Compound & Space group & System & Method & Remark & Result & observed \\
\hline
Ba$_{8}$SiGeBr$_{8}$ & P$\bar{1}$ & - & LAK & doubtful: it includes the strain energy of another functional's geometry & formation enthalpy -1.95 eV atom⁻¹ & - \\
Ti$_{4}$Ru$_{5}$Sn & P4/mmm & (110) surface, 4.3 Å thin film & PBEsol & - & calculated band-gap energy 0.00 eV & - \\
neodymium scandate (NdScO$_{3}$) & Pnma & - & SCAN+rVV10 & - & highest spin moment of any atom 2.602 μ_B & ordered moment = 2.07 μB (for Nd, 0.5 K, powder neutron diffraction) \\
ordered Sn$_{0.2}$Ge$_{0.6}$Si$_{0.2}$ & Cm & aluminum-for-germanium substitution (site 4 of 6), 1-in-18 replacement & HSE06 & doubtful & substitution energy E$_{sub}$ 0.34 eV & - \\
KInSbH & R3m & (11$\bar{2}$0) surface, 13.6 Å thin film & LDA & - & CBM depth below vacuum 3.01 eV & - \\
BaYCo$_{4}$P$_{4}$ & P4/mmm & (101) surface, 3.5 Å thin film & PBEsol & - & vacuum work function 4.47 eV & - \\
TiMnAl$_{2}$ & P4/mmm & copper-for-manganese substitution, 1-in-8 replacement & BEEF-vdW & - & electronic density of states near the Fermi level (within about 0.4 eV) 0.743 states/eV per atom; spin polarization near E$_{F}$ -20.29 %; total magnetization of the cell 17.08 μ_B; highest spin moment of any atom 2.380 μ_B & - \\
Mg3CdO4 & Pmn21 & Sb substituting for Mg (site 1 of 2), 1 in 12 & r2SCAN & - & lattice parameter a 6.703 Å; unit-cell parameter b 5.968 Å; unit-cell edge length c 5.295 Å; average distance from the dopant site to its 4 nearest neighbors 2.177 Å; relative variation of the volume per atom 3.407 % & - \\
HfCo2P2 & P-3m1 & - & HISS & - & electronic density of states near the Fermi level (within about 0.2 eV) 0.400 states/eV per atom & - \\
SrCu2O3 & Cmmm & - & SOGGA & - & electronic density of states near the Fermi level (within about 0.4 eV) 0.314 states/eV per atom & - \\
LiTiSi$_{2}$O$_{6}$ & C2/c & (001) surface, 5.0 Å thin film & r2SCAN & - & ionization energy 5.87 eV & - \\
CaCu$_{2}$Al & P6$_{3}$/mmc & (10$\bar{1}$0) surface, 7.3 Å thin film & PBEsol & - & calculated band-gap energy 0.00 eV & - \\
TaGaOBr$_{3}$Cl & P1 & - & HSE06 & - & calculated band-gap energy 2.11 eV & - \\
Bi$_{8}$Te$_{3}$ & R$\bar{3}$m & - & LDA & doubtful: it includes the strain energy of another functional's geometry & formation enthalpy -0.06 eV atom⁻¹ & - \\
ScInAlN3 & C2/c & neutral Al-on-In antisite, 36-atom cell, from the pure elements & PBEsol & - & defect formation energy -2.78 eV & - \\
La2Co5IrRh4 & C2/m & - & MACE-MPA-0 (machine-learned potential) & - & bulk modulus B 143 GPa & - \\
Zr$_{5}$Mo & P4/mmm & manganese-for-zirconium substitution (next to 4 Mo and 9 Zr), 1-in-20 replacement & MACE-MPA-0 (machine-learned potential) & - & substitution energy E$_{sub}$ 0.49 eV & - \\
Ba2SH2 & P-3m1 & - & PET-OMAD-S (machine-learned potential) & - & formation enthalpy -1.14 eV atom⁻¹ & - \\
NaCl-type mercuric telluride & - & - & OFR2 & - & electronic density of states near the Fermi level (within about 0.4 eV) 0.534 states/eV per atom & - \\
ScIrCoB$_{2}$ & I$\bar{4}$m2 & neutral boron vacancy, supercell size: 25 atoms, reference: pure elements & r2SCAN+rVV10 & - & defect formation energy 2.64 eV & - \\
ordered In$_{0.5}$Ga$_{0.5}$P & P3m1 & (11$\bar{2}$0) surface, 8.0 Å thin film & HSE06@PBE & - & calculated direct gap E$_{g}$,dir 2.439 eV & bulk In0.5Ga0.5P (alloy, F-43m): band gap = 1.9 eV (298 K, direct, random alloy (disordered Ga/In)) \\
monoclinic HfS$_{6}$SnTi & Cm, #8 & point defect $\mathrm{F_{i}}^{×}$, supercell size: 27 atoms & r2SCAN+D3(BJ) & - & largest host-atom relaxation distance 1.630 Å & - \\
KNaLaNbO$_{5}$ & P4/nmm & (100) surface, 5.8 Å thin film & HSE06 & - & CBM depth below vacuum 1.86 eV & - \\
ordered In$_{0.8}$Ga$_{0.2}$P & I$\bar{4}$ & (100) surface, 18.3 Å thin film & HSE06 & - & ⟨d$_{NN}$⟩ 2.465 Å; z$_{max}$ − z$_{min}$ of the slab's atomic positions 17.81 Å; smallest interatomic separation 2.284 Å & - \\
K$_{5}$PtAuO$_{2}$ & P4/mmm & sulfur-for-oxygen substitution, 25% S doping & PBEsol & - & calculated max. energy gap near E$_{F}$ 1.193 eV; calculated energy of the lowest unoccupied state relative to the highest occupied state 0.096 eV & - \\
Lu$_{2}$Pt & Pnma & (010) surface, 6.9 Å thin film & r2SCAN+SOC & - & electronic density of states near the Fermi level (within about 0.4 eV) 0.963 states/eV per atom & - \\
Sr$_{2}$AgPdNi$_{2}$Au$_{6}$ & C2 & - & WC & doubtful: it includes the strain energy of another functional's geometry & formation enthalpy -0.35 eV atom⁻¹ & - \\
Mg$_{2}$PN$_{3}$ & Cmc2$_{1}$ & manganese-for-phosphorus substitution, 1-in-6 replacement & r2SCAN & - & lattice parameter a 9.731 Å; unit-cell parameter b 5.662 Å; unit-cell edge length c 4.744 Å; average distance from the dopant site to its 4 nearest neighbors 1.770 Å; relative variation of the volume per atom 1.610 % & - \\
Hf2NiGe2 & C2/m & (001) surface, 8.5 Å film & PBEsol & - & electronic density of states near the Fermi level (within about 0.2 eV) 0.975 states/eV per atom & - \\
HfSnS$_{4}$ & Imma & - & PET-MAD-S 1.6+D3(BJ) (machine-learned potential) & - & formation enthalpy -1.21 eV atom⁻¹ & - \\
HfZr2N & C2/m & - & r2SCAN & - & lattice parameter a 5.504 Å; unit-cell parameter b 9.877 Å; unit-cell edge length c 3.352 Å; density ρ 8.611 g/cm³; ⟨d$_{NN}$⟩ 2.228 Å; average distance between Hf and its 2 nearest neighbours 2.184 Å & - \\
Rh$_{2}$Co$_{5}$Ni & R3m & - & SevenNet-0 (machine-learned potential) & - & isotropic shear modulus μ (Hill approximation) 69.52 GPa; Hill-averaged Young's modulus 190.6 GPa; elastic stiffness coefficient c$_{11}$ 370.2 GPa; elastic stiffness coefficient c$_{12}$ 191.6 GPa; elastic stiffness coefficient c$_{13}$ 166.8 GPa; elastic stiffness coefficient c$_{33}$ 416.6 GPa & - \\